## ordered GaTe0.5Se0.5 (P-3m1), at 8 GPa
HSE06+D3 results
calculated Eg^dir: 1.330 eV
experiment: GaTe0.5Se0.5 (alloy, monoclinic, C2/m): band gap 1.8 eV (nanostructure, photoluminescence)

## Ga2AgPSe2 (I-4m2)
HSEsol results
calculated Eg^dir: 1.183 eV

## BeAs2 (C2/c)
hybrid DFT (HSE06) results
calculated Eg^dir: 1.078 eV
harmonic average of the effective mass of holes over crystal directions: 0.217 mₑ

## ordered Cd0.5Hg0.5S (R3m), biaxially strained by +1.5% in the (10-10) plane
DFT (r2SCAN) results
calculated Eg^dir: 0.430 eV

## Ag4CdHgSn2S4Se4 (P1), at 3 GPa
hybrid DFT (HSE06) results
calculated Eg^dir: 0.954 eV

## NbF5 (P4/n), at 6 GPa
rev-vdW-DF2 results
calculated Eg^dir: 4.764 eV

## zinc-blende Si0.5Ge0.5, under uniaxial strain of +2% in the [001] direction, other dimensions fixed
rSCAN results
calculated Eg^dir: 1.801 eV

## ScHf2NbO8 (I-4m2)
hybrid DFT (HSE06) results
calculated Eg^dir: 4.254 eV
harmonic average of the effective mass of holes over crystal directions: 2.616 mₑ

## Sn3ZrSe8 (P-3m1), strained +3.38% in shear between [11-20] and [0001]
HSE06+D3 results
calculated Eg^dir: 0.991 eV
total energy per atom referenced to zero strain: 0.596 meV/atom
σ_shear: 0.210 GPa

## PbCO3 (R32)
DFT (PBEsol) results
calculated Eg^dir: 3.582 eV
experiment: PbCO3 (Pnma): band gap 4.4 eV

## Zn4O3S (I-42m), uniaxially strained by +1.6% along [110]
hybrid DFT (HSE06) results
calculated Eg^dir: 2.270 eV
harmonic average of the effective mass of holes over crystal directions: 0.621 mₑ
total energy per atom referenced to zero strain: 1.147 meV/atom
uniaxial stress (tension positive): 1.758 GPa

## Si2H2Cl4 (P21/c), at 4 GPa
PBEsol+D3(BJ) results
calculated Eg^dir: 4.304 eV

## Al2In5Sb7 (I-4m2), with the lattice vectors of Ga5Al2Sb7
hybrid DFT (HSE06) results
calculated Eg^dir: 1.131 eV

## PF3 (P63), at 3 GPa
HSE06+D3(BJ) results
calculated Eg^dir: 7.520 eV

## Hf2Zr2S7Se (Cm)
DFT (r2SCAN) results
calculated Eg^dir: 0.711 eV

## SnTeS4 (P2/m)
rev-vdW-DF2 results
calculated Eg^dir: 1.155 eV